First-principles data

tetragonal Cu-Ga-Al compound Cu₂GaAl₃ (P4̄m2) | vdW-DF2 (remark: doubtful: it includes the strain energy of another functional's geometry) | energy of formation: -0.13 eV/atom
tetragonal Pd-Pt-Ag compound Pd₄Pt₄Ag (I4/mmm) | HSE06 | energy of formation: -0.04 eV/atom
trigonal Ba-La-Ir compound BaLaIr (P3m1) | vdW-DF-C09 (remark: doubtful: it relaxed to a cell whose proportions differ from the given one's by over 8%) | volume: 34.3 Å³/atom
tetragonal cesium barium arsenide CsBaAs (P4/nmm) | LMBJ (remark: doubtful) | mean electron mass: 0.99 m_e
cubic niobium aluminum carbide Nb₃AlC (Pm3̄m) | PBEsol | lowest optical phonon at the zone centre (negative if imaginary): 169.0 cm⁻¹
trigonal hafnium zirconium titanium telluride HfZrTiTe₆ (P3m1) | optPBE-vdW | volume: 30.6 Å³/atom
rock-salt InAs (Fm3̄m), ε_[110] = -1.5%, uniaxial | optB88-vdW | lowest optical phonon at the zone centre (negative if imaginary): 103.9 cm⁻¹
trigonal Mg₅HgS₂Te₄ (P3m1) | LDA | hole mass (harmonic mean over directions): 0.231 m_e
trigonal SnGeSi (P3̄m1), (0001)-plane biaxial strain: +1.5% | PET-OMAD-S (machine-learned potential) | volume: 25.9 Å³/atom
hexagonal yttrium niobium nitride YNbN₂ (P6₃/mmc), (0001) biaxial strain, ε_∥ = +4.5%, ε_⊥ = 0 | PET-OMAD-S (machine-learned potential) | energy relative to the unstrained cell: 76.38 meV/atom | mean in-plane stress, positive in tension: 21.16 GPa
cubic ruthenium silicide Ru₂Si (Fm3̄m) | PBEsol | lowest optical phonon at the zone centre (negative if imaginary): 190.6 cm⁻¹
rhombohedral InGa₅B₂P₈ (R3m) | r2SCAN | energy of formation: -0.27 eV/atom
cubic magnesium scandium nitride MgSc₃N (Pm3̄m) | PBEsol | density of states within about 0.2 eV of the Fermi level: 1.163 states/eV per atom | shear modulus (Hill average): 57.31 GPa | Young's modulus (Hill average): 143.5 GPa | elastic constant C11: 145.8 GPa | elastic constant C12: 71.63 GPa | elastic constant C44: 76.75 GPa
rhombohedral KAsF₆ (R3̄), ε_[0001] = +1.5%, uniaxial | PET-OMat-S (machine-learned potential) | energy relative to the unstrained cell: 0.275 meV/atom | uniaxial stress, positive in tension: 0.373 GPa
hexagonal Ta-Al compound Ta₂Al (P6₃/mmc) | PBEsol (remark: without LO-TO splitting) | top optical phonon: 358 cm-1
tetragonal niobium rhodium germanide NbRh₃Ge₂ (P4/mmm) | WC (remark: doubtful: it includes the strain energy of another functional's geometry) | energy of formation: -0.43 eV/atom
rhombohedral lithium copper fluoride LiCuF₂ (R3̄m) | PBEsol+DMFT | largest lasting moment of a d shell in the paramagnet: 0.000 μB | largest instantaneous moment of a d shell: 0.358 μB
trigonal In₃AlAs₂Sb₂ (P3m1), ε_[0001] = +1%, uniaxial | GAM | energy relative to the unstrained cell: 0.744 meV/atom | uniaxial stress, positive in tension: 0.763 GPa
trigonal copper titanium phosphide Cu₂TiP₂ (P3̄m1) | PET-OMAD-S (machine-learned potential) | elastic constant C44: 53.45 GPa | Poisson's ratio (Hill average): 0.320 | longitudinal speed of sound in a polycrystal: 6.270 km/s | transverse speed of sound in a polycrystal: 3.226 km/s | elastic Debye temperature: 447.3 K
BeCd3Se4 (I-42m) | r2SCAN (remark: without LO-TO splitting) | top optical phonon: 442 cm-1
MgZn3STe3 (Amm2) | r2SCAN (remark: without LO-TO splitting) | top optical phonon: 311 cm-1
rhombohedral Lu₂AsBi (R3̄m) | PBEsol | bulk modulus: 73 GPa
orthorhombic tin oxide SnO (Pca2₁), under 6 GPa | r2SCAN+rVV10 | volume: 15.5 Å³/atom; vs experiment: SnO (P4/nmm) at ambient pressure: volume = 17.46 Å³/atom (diffraction)
K2Sn2PSb (P3m1) | LDA | lowest optical phonon at the zone centre (negative if imaginary): 39.58 cm⁻¹
Sc2AgGa3 (P3m1) | MACE-MPA-0 (machine-learned potential) | elastic constant C44: 51.99 GPa | Poisson's ratio (Hill average): 0.246 | longitudinal speed of sound in a polycrystal: 4.683 km/s | transverse speed of sound in a polycrystal: 2.717 km/s | elastic Debye temperature: 338.8 K
trigonal francium potassium bromide Fr₂KBr₃ (P3̄m1) | r2SCAN | mean electronic relative permittivity: 2.533 | long-wavelength refractive index (mean over directions): 1.591 | birefringence (extraordinary less ordinary index): 0.012
cubic Mo-Rh compound Mo₃Rh (Pm3̄n), at the lattice parameters of Nb₃Rh | r2SCAN | mean distance to the nearest neighbour: 2.649 Å | mean distance from the Mo site to its 14 nearest neighbours: 2.990 Å
tetragonal magnesium cadmium zinc oxide Mg₂CdZnO₄ (P4̄m2), ε_[001] = -1%, uniaxial | r2SCAN+D3(BJ)-ATM | mean electronic relative permittivity: 3.693 | long-wavelength refractive index (mean over directions): 1.922
LaCeNi2O6 (R32) | PET-OMat-S (machine-learned potential) | highest zone-centre vibration of the computed cell: 541.7 cm⁻¹
Zr6PtBi2 (P-62m) | HSE06 | density of states within about 0.4 eV of the Fermi level: 0.506 states/eV per atom | shear modulus (Hill average): 64.97 GPa | Young's modulus (Hill average): 165.0 GPa | elastic constant C11: 205.5 GPa | elastic constant C12: 86.70 GPa | elastic constant C13: 80.09 GPa
Al4PAs2Sb (I-4) | PBEsol (remark: doubtful) | mean electronic relative permittivity: 10.00 | mean lattice thermal conductivity at 300 K: 28.53 W/(m K) | lattice thermal conductivity across the c axis at 300 K: 29.92 W/(m K) | lattice thermal conductivity along the c axis at 300 K: 25.76 W/(m K) | mean lattice thermal conductivity at 300 K with a single isotope of each element: 28.92 W/(m K) | long-wavelength refractive index (mean over directions): 3.163
tetragonal copper indium gallium sulfide Cu₂InGaS₄ (I4̄) | r2SCAN | lowest optical phonon at the zone centre (negative if imaginary): 75.94 cm⁻¹